DFT-HSE06 run on rhombohedral HfZr₂MoC₄ (#160), (112̄0) slab, 8.1 Å film finished: density of states N(E) averaged over approximately E_F ± 0.2 eV = 0.197 states/eV per atom
r2SCAN+D3(BJ) run on orthorhombic TiS₃ (#63), two-dimensional structure, 2 layers finished: VBM depth below vacuum = 5.5 eV
DFT-r2SCAN run on Y2AuSi2 (P4/mbm), (100) surface, 6.8 Å film (remark: doubtful) finished: density of states N(E) averaged over approximately E_F ± 0.2 eV = 0.487 states/eV per atom
PET-MAD-S 1.6+D3(BJ) (machine-learned potential) run on monoclinic ordered Cd₀.₆Hg₀.₄Te (#8), sulfur on the tellurium site (S_{Te}) (next to 4 Cd), 1 in 15 finished: energy of substitution = -0.4 eV
DFT-r2SCAN run on BaGa₃, film, in (101̄1) orientation,, about 7 Å thick finished: density of states N(E) averaged over approximately E_F ± 0.2 eV = 0.604 states/eV per atom
DFT (LDA) run on tetragonal MnFeIr₂Co₂Ga₂ (#115) finished: density of states N(E) averaged over approximately E_F ± 0.4 eV = 0.627 states/eV per atom, DOS spin polarization near E_F = 3.24 %, largest on-site spin moment = 2.976 μ_B
optPBE-vdW run on orthorhombic BaYb₂NiO₅ (#71), (100) slab, 5.5 Å film (remark: doubtful: the cells may be in different spin or electronic states, so their differences needn't come from the stated change; 4f levels left out) finished: VBM depth below vacuum = 3.5 eV
r2SCAN+SOC run on monoclinic GeSe (#8), neutral selenium vacancy (V_{Se}) (4-fold site), 30-atom cell, Ge-rich (remark: doubtful: it includes the strain energy of another functional's geometry) finished: defect formation energy = 1.6 eV
DFT-PBEsol run on orthorhombic MoFe₂B₄ (#71), (001) slab, 6.3 Å film finished: surface energy γ = 2.8 J m⁻²
DFT (LDA) run on rhombohedral CsCrSe₂ (#166), (112̄0) slab, 9.6 Å film (remark: doubtful: it includes the strain energy of another functional's geometry) finished: surface energy γ = 0.5 J m⁻²
HISS run on monoclinic Ni₇Zn₃ (#12), (010) slab, 3.6 Å film finished: calculated E_gap = 0.0 eV
DFT-r2SCAN run on rhombohedral AuInSn₂ (#160), (112̄0) slab, 6.5 Å film (remark: doubtful) finished: density of states N(E) averaged over approximately E_F ± 0.2 eV = 0.224 states/eV per atom
DFT-PBEsol run on monoclinic Sc₃Se₂S₂ (#12) finished: atomic volume = 20 Å³/atom
DFT-HSE06 run on tetradymite-type Bi₂Se₂Te, calcium on the bismuth site (Ca_{Bi}), 1 in 14 finished: calculated widest DOS gap near the Fermi level E_F = 1.371 eV, calculated energy gap between occupied and unoccupied states = 0.000 eV; vs experiment: undoped Bi2Se2Te (alloy, R-3m): band gap 0.25 eV (ARPES at 10-80 K)
DFT-HSE06 run on cubic Fr₂NiCl₆ (#225), (110) slab, 10.9 Å film finished: conduction band minimum below the vacuum level = 5.6 eV
DFT-HSE06 run on trigonal InGaAlAs₃ (#156), (112̄0) slab, 4.1 Å film finished: surface energy γ = 0.5 J m⁻²